DFT results

Formula, Symmetry, System, observed, Method, Remark, Result
Ba2ZnO2I2, C2/m, on the lattice of Sr2ZnO2I2, -, PBEsol+D3(BJ), -, theoretical smallest direct gap 3.826 eV
A15 Nb3Sn, Pm-3n, -, volume 18.49 Å³/atom (diffraction), MACE-MPA-0 (machine-learned potential), -, mean atomic volume 19.0 A^3/atom
K2ScSbTe2S2, "P2/m, monoclinic", -, -, HLE17, -, electron band mass 0.50 m_e
Hg2Zn2SeTe3, "P-4m2, tetragonal", -, -, DFT-r2SCAN, doubtful: the gap is so narrow that the bands may be inverted, hole eff. mass (directional harmonic avg.) 0.066 m_e